GaB4N4P (space group R3m) by r²SCAN (remark: doubtful: the gap is so narrow that the bands may be crossed or inverted) → computed band gap 0.0 eV
Zn2MgO3 (space group Immm) by PBEsol → computed band gap 1.7 eV [observed: Zn2MgO3 (alloy, P63mc): band gap 3.99 eV (film, optical transmission)]
MoP (space group P-6m2), [11-20], [0001] shear strain component = +1.2% by optB88-vdW (remark: without LO-TO splitting) → highest optical phonon frequency at Γ 398 cm⁻¹ [observed: unstrained MoP (P-6m2): highest zone-centre phonon 409 cm⁻¹ (single crystal, Raman at room temperature)]
CoMo (space group P4/mmm) by WC → average DOS within approximately ±0.4 eV of the Fermi level 0.813 states/eV per atom
LaCaNaBr6 (space group P3), -2.25% (11-20) biaxial strain by r²SCAN → c-axis length 4.470 angstrom, density ρ 4.524 g/cc, mean nearest-neighbour distance 3.022 angstrom, shortest center-to-vertex distance in the Ca coordination polyhedron 3.061 angstrom, longest Ca–X distance (X = first-shell neighbor) 3.332 angstrom, (11-20) out-of-plane strain 2.777 %
YGeS (space group P4/nmm) by r²SCAN → average volume per atom 21 Å3/atom
PuCl3 (space group P63/m), +3% biaxial strain in the (0001) plane by PBEsol+SOC (remark: doubtful) → average DOS within approximately ±0.2 eV of the Fermi level 2.027 states/eV per atom
ZrV2B6 (space group P6/mmm) by PET-OMAD-S (machine-learned potential) → average volume per atom 9 Å3/atom
NbSi (space group Pnma) by TPSS → average DOS within approximately ±0.2 eV of the Fermi level 0.549 states/eV per atom
ordered Ge0.5Si0.5O2 (space group Cmmm), +2% (001) biaxial strain by r²SCAN → unit-cell edge length a 6.168 angstrom, b 6.235 angstrom, c-axis length 2.747 angstrom, density ρ 5.178 g/cc, mean nearest-neighbour distance 1.817 angstrom, shortest center-to-vertex distance in the Ge coordination polyhedron 1.853 angstrom
Cs2Pb2O3 (space group R-3m) by r2SCAN+rVV10 → average volume per atom 26 Å3/atom
Ag2CdSnSTe3 (space group Cm) by r2SCANh → computed band gap 0.6 eV
ordered Hf0.25Zr0.25Ti0.5S2 (space group P3m1), -3% [11-20] uniaxial strain, lateral dimensions fixed by MACE-MPA-0+D3(BJ) (machine-learned potential) → elastic strain energy 9.305 meV per atom, uniaxial stress (tension positive) -4.978 GPa
HgAg2SiS3Te (space group Cm) by PBEsol → average volume per atom 23 Å3/atom
AgAu4Ti (space group C2/m) by PBEsol → density ρ 15.65 g/cc, mean nearest-neighbour distance 2.800 angstrom, unit-cell edge length a 4.884 angstrom, b 8.534 angstrom, c-axis length 4.904 angstrom, conventional unit cell angle β 101.5 °
Cu5Ge (space group P2/m) by r²SCAN → average volume per atom 12 Å3/atom